First-principles data

compound & space group & case & functional & remark & result & observed \\
\hline
cadmium chloride & R-3m & - & r2SCAN & - & a-axis length 3.864 Å; lattice parameter c 18.392 Å & a = 3.85, c = 17.46 Å (CdCl2 type) \\
iron oxychloride & Pmmn & using the Hubbard-U-corrected r2SCAN-rVV10 structure & r2SCANh & - & theoretical minimum direct band gap 2.53 eV & - \\
zinc blende mercury selenide & - & - & rVV10 & - & transverse optical phonon frequency at the Γ point 114 cm-1 & zone-centre TO phonon = 130 cm⁻¹ \\
gamma-Ni31Si12 & - & - & rVV10 & - & Ni spin moment 0.00 μ_B & - \\
olivine lithium nickel phosphate & - & - & rev-vdW-DF2 & without LO-TO splitting & ω_max(Γ) 1074 cm-1 & - \\
monoclinic copper(II) fluoride & P2_1/c & - & rev-vdW-DF2 & - & E_f -1.6 eV per atom & formation enthalpy = -542.7 kJ/mol, or -1.875 eV/atom (298 K) \\
stephanite (Ag5SbS4) & - & - & SCAN & - & E_f -0.1 eV per atom & - \\
rhombohedral BiI3 & R-3 & - & PBE0 & - & cell volume per atom 50 Å³ per atom & volume = 42.23 Å³/atom (diffraction) \\
orthorhombic lanthanum gallate & Pnma & - & LAK & - & rigidity modulus μ of the isotropic aggregate 88.5 GPa; Young's modulus (isotropic average) 227 GPa; polycrystalline Poisson's ratio ν 0.280; second-order elastic constant C11 274 GPa; second-order elastic constant C12 108 GPa; second-order elastic constant C13 106 GPa & - \\
Th3P4-type La3Te4 & - & - & r2SCAN+D3 & - & cell volume per atom 32 Å³ per atom & volume = 31.79 Å³/atom (diffraction) \\
Ruddlesden–Popper Sr3Ti2O7 & I4/mmm & - & r2SCAN & - & E_f -3.4 eV per atom & - \\
Ga4SnS7 & Pc & - & LAK & - & cell volume per atom 24 Å³ per atom & volume = 22.91 Å³/atom (293 K, diffraction) \\